1. Al2InP2Sb [Cm]: r2SCAN meta-GGA calculated widest DOS gap near the Fermi level E_F 1.385 eV, calculated energy gap between occupied and unoccupied states 1.385 eV
2. Li2PbF6 [R3], Mn substituting for Li (site 1 of 2), 1 in 8: DFT (PBEsol) (remark: doubtful) calculated widest DOS gap near the Fermi level E_F 1.299 eV
3. CdRbCO3F [P-6c2], Cs_Rb defect, substitution level 1/6: r2SCAN+D4 calculated widest DOS gap near the Fermi level E_F 3.742 eV, calculated energy gap between occupied and unoccupied states 3.742 eV; vs lab value: undoped CdRbCO3F (P-6c2): band gap = 5.05 eV (powder, 295 K, UV-vis diffuse reflectance)
4. NaSrLaBr6 [P3], neutral Sr interstitial, 27-atom cell: DD-PBE0 calculated widest DOS gap near the Fermi level E_F 4.322 eV, calculated energy gap between occupied and unoccupied states 1.574 eV, total spin moment per cell 0.000 μB, maximum local spin moment 0.004 μB
5. ordered Mg2Sn0.5Si0.5O4 [P3m1], Sn_i (q = 0) defect, supercell size: 42 atoms: SCAN calculated widest DOS gap near the Fermi level E_F 2.441 eV, calculated energy gap between occupied and unoccupied states 2.441 eV
6. ilmenite SnCdO3 [R-3], N_O defect, substitution level 1/24: BLYP calculated widest DOS gap near the Fermi level E_F 0.679 eV, calculated energy gap between occupied and unoccupied states 0.679 eV; vs lab value: undoped SnCdO3 (ilmenite, R-3): band gap = 3.07 eV
7. Al2Ga3InN6 [C222], H_i (q = 0) defect, supercell size: 24 atoms: DFT-LDA calculated widest DOS gap near the Fermi level E_F 1.766 eV, calculated energy gap between occupied and unoccupied states 0.000 eV
8. CrPS4 [C2/m], As substituting for P, 1 in 6: DD-RSH-CAM calculated widest DOS gap near the Fermi level E_F 2.202 eV, calculated energy gap between occupied and unoccupied states 2.202 eV, total spin moment per cell 18 μB, maximum local spin moment 3.017 μB; vs lab value: undoped CrPS4 (C2/m): optical gap = 1.4 eV (optical absorption edge)
9. InSc6YN8 [R3m]: RS-DDH calculated widest DOS gap near the Fermi level E_F 0.980 eV, calculated energy gap between occupied and unoccupied states 0.980 eV
10. V4Ag2O11 [P-1], Zr_V defect (site 2 of 2), substitution level 1/8: DD-r2SCANH (remark: doubtful: the cells may differ in a second way, such as a distortion that only some of them made, so their differences needn't come from the stated change) calculated widest DOS gap near the Fermi level E_F 2.304 eV, calculated energy gap between occupied and unoccupied states 2.304 eV; vs lab value: V4Ag2O11 (C2/m): band gap = 2.1 eV (nanostructure, UV-vis absorption)
11. CuBa2F6 [Cmce], V_F (q = 0) defect (3-fold site), supercell size: 36 atoms: HSE06 hybrid DFT (remark: doubtful) calculated widest DOS gap near the Fermi level E_F 2.264 eV
12. Ga2Te5 [I4/m], Sc_Ga defect, substitution level 1/8: HSE06 hybrid DFT calculated widest DOS gap near the Fermi level E_F 1.644 eV, calculated energy gap between occupied and unoccupied states 1.644 eV; vs lab value: Ga2Te5 (I4/m): smallest direct gap = 1.36 eV (film, optical absorption corrected for scattering)
13. T-NbYO4, Bi_Nb defect, dopant: Bi, 25%: HSE12 (remark: doubtful: the cells may differ in a second way, such as a distortion that only some of them made, so their differences needn't come from the stated change) calculated widest DOS gap near the Fermi level E_F 4.269 eV, calculated energy gap between occupied and unoccupied states 4.269 eV; vs lab value: undoped NbYO4 (monoclinic fergusonite, C2/c): band gap = 4.56 eV (powder, 300 K, diffuse reflectance)
14. Ba2V3O9 [P21], Se substituting for O (site 9 of 9), 1 in 18: r2SCAN meta-GGA calculated widest DOS gap near the Fermi level E_F 0.887 eV, calculated energy gap between occupied and unoccupied states 0.887 eV
15. mullite-type Fe4Bi2O9, S_O defect (site 3 of 4), substitution level 1/18: r2SCAN+rVV10 (remark: not the ground state) calculated widest DOS gap near the Fermi level E_F 0.634 eV, calculated energy gap between occupied and unoccupied states 0.634 eV; vs lab value: undoped Fe4Bi2O9 (Pbam): band gap = 2.1 eV (approximate value)
16. ScZn3AlO6 [R3m]: r2SCAN+D3(BJ) calculated widest DOS gap near the Fermi level E_F 2.634 eV, calculated energy gap between occupied and unoccupied states 2.634 eV
17. InBiCu2Se4 [I-42m], V_Se (q = 0) defect, supercell size: 32 atoms: AK13 calculated widest DOS gap near the Fermi level E_F 0.828 eV, calculated energy gap between occupied and unoccupied states 0.828 eV
18. MoBaO4 [C2/c]: revTPSS calculated widest DOS gap near the Fermi level E_F 4.121 eV, calculated energy gap between occupied and unoccupied states 4.121 eV; vs lab value: MoBaO4 (scheelite, I41/a): optical gap = 4.47 eV (powder, ball-milled 30 min at 850 rpm, crystallite size 27 nm, UV-Vis absorption)
19. Zn3Be2SSe4 [I-4m2], Be_i (q = 0) defect, supercell size: 50 atoms: r2SCAN meta-GGA calculated widest DOS gap near the Fermi level E_F 1.041 eV, calculated energy gap between occupied and unoccupied states 1.041 eV
20. Sb2S2Se [C2/m]: rVV10 calculated widest DOS gap near the Fermi level E_F 0.586 eV, calculated energy gap between occupied and unoccupied states 0.586 eV; vs lab value: Sb2S2Se (alloy, Pnma): band gap = 1.42 eV (film, optical transmission)
21. CuSiO3 [Pmma], Sc_Cu defect, dopant: Sc, 25%: HSE06+D3(BJ) (remark: not the ground state; doubtful: a hybrid seldom loses a moment, so this one has probably kept a false state from its start) calculated widest DOS gap near the Fermi level E_F 0.979 eV, calculated energy gap between occupied and unoccupied states 0.032 eV, total spin moment per cell 0.003 μB, maximum local spin moment 0.727 μB; vs lab value: undoped CuSiO3 (dehydrated dioptase, R-3): band gap = 3.52 eV (powder, 300 K, UV-VIS reflectance)
22. ZnRbI3 [C2/m]: DFT-LDA calculated widest DOS gap near the Fermi level E_F 2.795 eV, calculated energy gap between occupied and unoccupied states 2.795 eV
23. Na2SnF6 [P42/mnm], neutral Na interstitial, 36-atom cell: DFT-LDA calculated widest DOS gap near the Fermi level E_F 4.741 eV, calculated energy gap between occupied and unoccupied states 0.000 eV
24. Zn5CdO6 [P31m], Cd_Zn (q = 0) defect (site 1 of 2), supercell size: 36 atoms: mBJ calculated widest DOS gap near the Fermi level E_F 2.135 eV, calculated energy gap between occupied and unoccupied states 2.135 eV